First-principles data

When cesium hafnium bromide (CsHf2Br9) (space group P2/c) is calculated with r²SCAN+rVV10, the density is 5.07 g/cm³, the energy above competing phases is 0 meV/atom and the cohesive energy is 3.99 eV/atom.
When magnesium indium aluminum telluride (MgInAlTe4) (space group I-4) (face: (1 1 2)) is calculated with r²SCAN+rVV10, with faces that a learned potential relaxed and DFT didn't, the formation energy of a 5 nm particle, from slabs that a learned potential relaxed and DFT didn't is -0.495 eV per atom.
When sodium gadolinium chloride (Na2GdCl5) (space group Pnma) is calculated with HSE06, the calculated least direct gap is 5.79 eV.
We ran HSE06 on Ag6Mo10O33 (space group P-1) and found that its calculated band gap is 3.1 eV.
We ran HSE06 on InSiSe3 (space group P-31m) and found that its calculated least direct gap is 1.99 eV.
When lithium titanium nitride (LiTi4N4) (space group I4/m) is calculated with r²SCAN+rVV10, the elongation of the equilibrium shape is 1.06, the flatness of the equilibrium shape is 1, the share of the equilibrium shape on its main form of face is 35 %, the mean surface energy of the equilibrium shape is 1.74 J/m², the formation energy of a 5 nm particle is -1.569 eV per atom and the sphericity of the equilibrium shape is 0.85.
We ran r²SCAN on ScRuGa2 intermetallic (space group P21/m) and found that its net magnetic moment is 0.0 μB per atom.
When a (0001) slab of ScFeCo2 intermetallic (space group R-3m) is calculated with r²SCAN, the work function is 3.1 eV.
We ran derived from a search for surface states (r²SCAN) on yttrium scandium oxide (Y3ScO6) (space group R-3) (remark: may differ on a face or cut of like energy) and found that its share of the crystal's semilocal gap that the face keeps is 60 %.
When scandium hafnium germanide (ScHfGe4) (space group Amm2) is calculated with r²SCAN, the formation energy is -0.5 eV per atom.
We ran r²SCAN+rVV10 on the (010) surface of Au2SnTeS2 (space group Imm2) and found that its ionization potential is 5.5 eV.
When BaGe(PO4)2 (space group P-3) is calculated with r²SCAN+rVV10, the shear modulus is 55 GPa and the Young's modulus is 131 GPa.
We ran r²SCAN on a (11-20) slab of HfZrAg2Ga2 intermetallic (space group P-6m2) (remark: on (11−20), N next to Hf and Zr, H to Ag, Hf and Zr) and found that its energy of NH3's fragments side by side in r2SCAN is -2.54 eV.
When Zr2Ni3Si (space group P63/mmc) is calculated with r²SCAN, the bulk modulus is 177 GPa.
When YCu3Ni4O12 (space group Im-3) is calculated with r²SCAN, the calculated band gap is 0.0 eV.
When barium magnesium phosphide (BaMg2P2) (space group P-3m1) is calculated with evGW0 from r²SCAN, the least direct gap by evGW0 is 2.95 eV.
When Tb2MgPt2 intermetallic (space group P4/mbm) is calculated with r²SCAN, the volume is 22 Å³ per atom.
We ran G₀W₀@r²SCAN on radium vanadium oxide (Ra3V4O13) (space group C2/c) and found that its calculated band gap by G0W0 is 5.51 eV.
We ran GW (G₀W₀@HSE06) on cesium copper tantalum selenide (CsCu2TaSe4) (space group Ama2) (start: HSE06) and found that its calculated band gap is 3.0 eV.
We ran r²SCAN on cerium iron silicide (CeFe9Si4) (space group I4/mcm) and found that its volume is 13 Å³ per atom.
We ran r²SCAN on a (110) slab of Be8Cd8Sn16BiP31 (space group P1) and found that its surface energy is 0.8 J/m².
When SrSiO3 (space group Pm-3m) is calculated with HSE06, the volume is 10 Å³ per atom. Experiment gives SrSiO3 (C2/c) a volume of 14.87 Å³/atom (293 K, diffraction).
We ran r²SCAN on barium chromium zirconium oxide (Ba24CrZr5O36) (space group P-1) (remark: the magnetic order is undecided) and found that its net magnetic moment is 0.0 μB per atom.
When titanium niobium nitride (Ti4NbN4) (space group I4/m) is calculated with r²SCAN, the density is 5.89 g/cm³, the energy above competing phases is 32 meV/atom, the cohesive energy is 6.63 eV/atom and the states at Fermi level is 0.44 per eV per atom.